Calculations on Sn3PtS6Se2 (Cm) (at 1 GPa) with r²SCAN+D3(BJ) yield a maximum first-shell Sn–neighbour separation r_max of 2.676 Å and a relative volume variation of -3.118 %.
With PBEsol, we obtain for ZrTiCo2As2 (P-4m2) a bulk elastic modulus of 173 GPa.
With r2SCAN, we obtain for a 2D slab of MoO3 (molybdic oxide) a valence band maximum below the vacuum level of 8.89 eV.
Calculations on rock salt tin monophosphide (Fm-3m) (ε_[001] = -3%, uniaxial) with MACE-MPA-0 (machine-learned potential) (remark: without LO-TO splitting) yield a top zone-centre optical mode of 195 cm⁻¹.
With vdW-DF-C09, we obtain for CdI2-type germanium diselenide (keeping the SnSe2 lattice) (remark: without LO-TO splitting) a top zone-centre optical mode of 243 cm⁻¹.
With rev-vdW-DF2, we obtain for Ge2SbGaTe5 (P3m1) (+3% biaxial strain in the (0001) plane) a unit-cell edge length a of 4.321 Å, a unit cell dimension c of 16.09 Å, a D_calc of 6.223 g cm⁻³, an average distance from each atom to its closest neighbor of 2.958 Å, a shortest center-to-vertex distance in the Ge coordination polyhedron of 2.966 Å and a maximum first-shell Ge–neighbour separation r_max of 3.015 Å.
With SCAN, we obtain for Hf4CN3 (I4/mmm) an electronic DOS in a window of about ±0.4 eV centered on the Fermi energy of 0.237 states/eV per atom.
Calculations on Hf3AlC2 MAX phase (P63/mmc) with LDA (remark: doubtful: it includes the strain energy of another functional's geometry) yield a ΔHf of -0.85 eV/atom.
Calculations on Al3P2As (P3m1) with revPBE+D3(BJ) yield a wavenumber of the lowest-lying optical phonon at the Brillouin zone centre (negative if imaginary) of 74.76 cm⁻¹.
With PBEsol, we obtain for AgCuAl3 (P2/m) (+1% [100] uniaxial strain, lateral dimensions fixed) an average distance from each atom to its closest neighbor of 2.544 Å, a shortest center-to-vertex distance in the Al coordination polyhedron of 2.511 Å and a maximum first-shell Al–neighbour separation r_max of 3.020 Å.
Calculations on Ge3Si13 (Cm) (under biaxial strain of +1.6% in the (001) plane) with PBE yield a conduction-band effective mass of 0.28 m_0.
With PBEsol, we obtain for MnCo3 (R-3m) (-1.5% biaxial strain in the (0001) plane) an electronic DOS in a window of about ±0.2 eV centered on the Fermi energy of 1.303 states/eV per atom, an avg. Fermi velocity vF of 2.609 10⁵ m/s, a spin polarization around the Fermi energy of -35.85 %, a highest spin magnetic moment among all atomic sites of 2.576 μ_B, an E_strain of 7.845 meV per atom and an avg. in-plane stress (+ = tension) of -7.248 GPa. Experiment gives unstrained Co0.75Mn0.25 (alloy, Fm-3m) an ordered moment of 0.6 μB (for Co, average moment).
Calculations on NbTi3Si4 (Pmmm) (+0.75% biaxial strain in the (100) plane) with PBE yield a calculated energy band gap of 0.00 eV.
With HSE06@PBE, we obtain for GaAlN2 (P3m1) a calculated direct band gap of 3.544 eV.
With PBEsol, we obtain for cubic cadmium(II) sulfide (F-43m) (under biaxial strain of -0.75% in the (111) plane) a volume per atom of 24.6 Å³ per atom. In experiments on unstrained CdS (F-43m), the volume is 24.81 Å³/atom (diffraction).
Calculations on VTaGe4 (Pmc21) (+1% uniaxial strain along [001]) with SevenNet-0 (machine-learned potential) yield a volume per atom of 16.3 Å³ per atom.
With PBE, we obtain for Mo4S7Se (Pm) a calculated energy band gap of 0.73 eV.
Calculations on Co6Cd2CN (P4/mmm) with SevenNet-0 (machine-learned potential) yield a Voigt–Reuss–Hill shear modulus of 66.54 GPa, an E_VRH of 176.5 GPa, a single-crystal elastic constant C11 of 299.8 GPa, a single-crystal elastic constant C12 of 115.3 GPa, a single-crystal elastic constant C13 of 110.0 GPa and a single-crystal elastic constant C33 of 260.6 GPa.
Calculations on Li2FeP2S6 (P312) (biaxially strained by +1.5% in the (0001) plane, cell otherwise fixed) with PBEsol+U yield a highest spin magnetic moment among all atomic sites of 3.683 μ_B.
With CHGNet 0.3.0 (machine-learned potential), we obtain for IrCu2 (P-3m1) (under biaxial strain of -4.5% in the (0001) plane) a volume per atom of 12.5 Å³ per atom.
Calculations on Sc3BiO6 (R3) with PBEsol yield a single-crystal elastic constant C33 of 197.8 GPa and a single-crystal elastic constant C44 of 70.29 GPa.
With PBEsol, we obtain for LaScTa2O8 (Cm) (+2% uniaxial strain along [100]) a calculated direct band gap of 3.747 eV.
With PET-OMat-S (machine-learned potential), we obtain for Pb3Ge3WO12 (R3) a single-crystal elastic constant C44 of 12.82 GPa, a ν (Hill average) of 0.341, a longitudinal sound velocity vl (polycrystalline) of 2.587 km s⁻¹, a shear sound speed (polycrystalline) of 1.270 km s⁻¹ and a Debye temperature (elastic) of 161.7 K.
With PBE+D3(BJ), we obtain for Mg3ZnO4 (R-3m) (ε_[11-20] = +1%, uniaxial) a calculated energy band gap of 3.27 eV.